CdCl2 in P63mc by PBE+D3(BJ) -> computed band gap 3.5 eV [observed: CdCl2 (phase not stated): band gap = 6.7 eV (35 K, approximate, onset of interband transition above exciton peak, reflectance)]
Si8C3Ge5 in Pm, at a pressure of 4 GPa by GFN1-xTB (tight binding) -> volume 18 Å³ per atom
Ni3Cu5 in Cm by GGA-PBEsol -> volume 11 Å³ per atom
H2Mg2SiO5 in Imm2, under biaxial strain of +2% in the (001) plane, other dimensions fixed by r²SCAN -> mean distance to the nearest neighbour 1.469 Å, shortest distance from Si to its first shell of neighbours 1.626 Å, longest distance from Si to its first shell of neighbours 1.653 Å
ZnGeCS in Pmm2 by GGA-PBEsol (remark: doubtful: the gap is so narrow that the bands may be inverted) -> mean electron mass 0.26 electron masses
TiWZn6 in P4/mmm, (001)-plane biaxial strain: +3% by GGA-PBE -> density of states within about 0.2 eV of the Fermi level 0.382 states/eV per atom
ordered In0.8Al0.2P in Imm2, at a pressure of 6 GPa by GGA-PBEsol -> mean electron mass 0.11 electron masses
HfCrAs4 in Cm by revPBE (remark: doubtful: it includes the strain energy of another functional's geometry) -> energy of formation -0.3 eV per atom
Fe3Al in Fm-3m by DFT-LDA -> net moment 1.4 μB per atom [observed: saturation moment per atom = 1.3 μB]
ordered Cd0.8Zn0.2Se0.2S0.8 in Cm by GGA-PBEsol -> shortest distance from Se to its first shell of neighbours 2.602 Å, longest distance from Se to its first shell of neighbours 2.614 Å
SnTi3C2Ge2 in P3m1 by DFT-LDA -> density of states within about 0.2 eV of the Fermi level 0.496 states/eV per atom
La3YO6 in Cm by MACE-MPA-0 (machine-learned potential) -> volume 16 Å³ per atom
In5AlSb6 in P-4m2 by GGA-PBEsol -> density 5.455 g/cm³, mean distance to the nearest neighbour 2.790 Å, lattice constant a 4.583 Å, lattice constant c 19.30 Å, mean distance from the Sb site to its 4 nearest neighbours 2.800 Å
Si3CGe2 in P3m1, (10-10)-plane biaxial strain: -1% by vdW-DF -> density of states within about 0.2 eV of the Fermi level 0.101 states/eV per atom
ZrW2MoN4 in P3m1, under uniaxial strain of +3% in the [11-20] direction by PET-OMAD-S (machine-learned potential) -> volume 11 Å³ per atom
ordered CdS0.125Se0.125Te0.75 in Pmm2, (100)-plane biaxial strain: -0.5% by HSE06@PBE -> computed band gap 1.2 eV
ScInMg2Al2O8 in Pm, at a pressure of 3 GPa by r²SCAN -> mean electron mass 0.38 electron masses
Al2SiO5 in C2/c by GGA-PBE -> shortest distance from Al to another atom 1.810 Å
cubic CaZrO3 in Pm-3m, at a pressure of 4.5 GPa by GGA-PBEsol (remark: doubtful) -> hole mass (harmonic mean over directions) 1.241 m_e
K2TaBiO6 in Amm2 by GGA-PBEsol -> bulk modulus 112 GPa
HfZr6CN6 in Cm, (100)-plane biaxial strain: -0.75% by DFT-LDA -> longest distance from Hf to its first shell of neighbours 2.250 Å, strain normal to the (100) plane 0.438 %
LiYAgP2 in Pmmm, under uniaxial strain of +2% in the [010] direction by GGA-PBE -> density of states within about 0.2 eV of the Fermi level 0.358 states/eV per atom
La2LuAlO6 in C2/m, under uniaxial strain of +0.8% in the [001] direction by PBE+D3 -> hole mass (harmonic mean over directions) 1.381 m_e, energy relative to the unstrained cell 0.657 meV/atom, uniaxial stress, positive in tension 2.049 GPa
zinc-blende AlP in F-43m by GGA-PBEsol -> energy of formation -0.6 eV per atom [observed: formation enthalpy = -166.5 kJ/mol (single crystal, 298 K)]
HfZr2N3 in Cm by optB86b-vdW -> density of states within about 0.4 eV of the Fermi level 0.261 states/eV per atom
rock-salt SrS in Fm-3m by GGA-PBE -> volume 28 Å³ per atom [observed: volume = 27.27 Å³/atom (diffraction)]
ordered PbTe0.5S0.5 in P-4m2 by GGA-PBE (remark: doubtful: the gap is so narrow that the bands may be inverted) -> hole mass (harmonic mean over directions) 0.570 m_e
TaWMo2 in P2/m by PET-OMAD-S (machine-learned potential) (remark: without LO-TO splitting) -> top optical phonon 238 cm⁻¹
PbZnSSe in Pmm2 by PET-MAD-S 1.6 (machine-learned potential) -> lowest optical phonon at the zone centre (negative if imaginary) 43.09 cm⁻¹
hollandite-type MnO2, AFM stacking of FM (001) layers by PBE+U (remark: doubtful: it includes the strain energy of another functional's geometry) -> energy relative to the ferromagnetic start 21.64 meV per Mn atom
alpha-Al2O3 in R-3c, (0001)-plane biaxial strain: -1.2% by GGA-PBEsol -> mean electron mass 0.38 electron masses
Sc2Ti2O7 in C2/m, under uniaxial strain of +1.5% in the [100] direction by GGA-PBEsol -> lattice constant a 6.438 Å, lattice constant b 8.796 Å, lattice constant c 5.144 Å, density 3.446 g/cm³, mean distance to the nearest neighbour 1.873 Å, shortest distance from Sc to its first shell of neighbours 2.050 Å